When monoclinic Sn2VS2Se4 [No. 12] is calculated with PBE+D3(BJ), the D(E) averaged from about 0.2 eV below to about 0.2 eV above E_F is 0.574 states/eV per atom, the near-E_F spin polarization is 57.81 % and the largest atomic spin magnetic moment is 1.158 μ_B.
When rhombohedral Ga3AlP4 (gallium aluminum phosphide) [No. 160] is calculated with PET-OMAD-S (machine-learned potential), the formation energy per atom is -0.44 eV atom⁻¹.
When WC-type niobium mononitride ((0001)-plane biaxial strain: +1%) is calculated with LDA (remark: without LO-TO splitting), the highest-frequency Γ mode without LO–TO splitting is 548 1/cm.
We ran r2SCAN on monoclinic Cu3PS4 (copper thiophosphate) [No. 6] and found that its volume is 17.4 Å³ per atom. Experiment gives Cu3PS4 (Pmn21) a volume of 17.52 Å³/atom (diffraction).
We ran LDA on cubic BaSrZr2O6 (barium strontium zirconium oxide) [No. 225] (biaxially strained by -2.4% in the (001) plane, cell otherwise fixed) and found that its effective mass of electrons is 0.45 m₀.
When CsSnF3 [Pm-3m] is calculated with PBEsol, the directionally averaged hole effective mass (harmonic mean) is 0.205 m₀.
We ran HSE06 on monoclinic Sc2GaAlO6 (scandium gallium aluminum oxide) [No. 8] (-1% uniaxial strain parallel to [010]) and found that its calculated E_g^dir is 4.659 eV.
When hexagonal sodium antimonide [No. 194] is calculated with r2SCAN, the volume is 29.0 Å³ per atom. Measurements on it find a volume of 29.48 Å³/atom (diffraction).
We ran rigid-ion Morse (force field) on orthorhombic SnSiO4 [No. 65] ((010)-plane biaxial strain: +1.2%) and found that its lowest zone-centre optic mode frequency (negative when imaginary) is -239.8 1/cm.
When trigonal Se [P3121] is calculated with optB88-vdW (remark: doubtful: it relaxed to a cell whose proportions differ from the given one's by over 8%), the calculated E_g^dir is 0.734 eV. In experiments on it, the smallest direct gap is 1.95 eV (at an unstated temperature).
When tetragonal Cd2SeTe [No. 115] is calculated with Stillinger-Weber (force field), the ΔE (vs. P3m1 phase) is -6.38 meV atom⁻¹.
We ran optB88-vdW on tetragonal AgLi5O2S [No. 123] (+0.75% uniaxial strain parallel to [100]) and found that its volume is 13.7 Å³ per atom.
When rhombohedral GeSi9 [No. 160] is calculated with PET-OMat-S (machine-learned potential), the volume is 20.7 Å³ per atom.
When NiAs-type titanium(II) sulfide (+1.6% uniaxial strain parallel to [0001]) is calculated with PBE, the D(E) averaged from about 0.2 eV below to about 0.2 eV above E_F is 0.512 states/eV per atom.
When tetragonal V2AsPO8 [No. 82] is calculated with PBEsol+U, the largest atomic spin magnetic moment is 1.877 μ_B.
When trigonal VSnSe4 (vanadium tin selenide) [No. 164] ((0001)-plane biaxial strain: +0.75%) is calculated with PBE+D3(BJ), the volume is 22.5 Å³ per atom.
When w-indium(III) nitride is calculated with PBE+D3(BJ), the B_0 is 128 GPa. Measurements on InN (P63mc) find a bulk modulus of 144 GPa (wurtzite, X-ray diffraction).
When alpha-B [R-3m] (-2.4% biaxial strain in the (10-10) plane, other dimensions held) is calculated with HSE06, the calculated E_g^dir is 2.273 eV. As measured, B (amorphous) has a smallest direct gap of 1.38 eV (film, from spectral dependence of imaginary permittivity, optical constants).
We ran PBE on tetragonal W-Mo compound WMo [No. 123] and found that its formation energy per atom is 0.00 eV atom⁻¹.
We ran HSE06@PBE on trigonal Ga3InSe2S2 [No. 156] and found that its calculated E_g^dir is 1.687 eV.
We ran rev-vdW-DF2 on rhombohedral SnGeSTe [No. 160] (shear strain of +1.12% between the [1-100] and [0001] directions) and found that its directionally averaged hole effective mass (harmonic mean) is 0.127 m₀, its strain energy per atom is 0.344 meV atom⁻¹ and its shear component of the stress tensor is 0.370 GPa.
We ran PBE+U on Mn2SnTiO6 [R3] and found that its directionally averaged hole effective mass (harmonic mean) is 1.408 m₀ and its largest atomic spin magnetic moment is 4.619 μ_B.
We ran GW (G0W0 from PBEsol) on KYS2 [R-3m] and found that its calculated E_g^dir is 4.568 eV.
When trigonal Y2Ge2O5 [No. 164] is calculated with rev-vdW-DF2 (remark: without LO-TO splitting), the highest-frequency Γ mode without LO–TO splitting is 469 1/cm.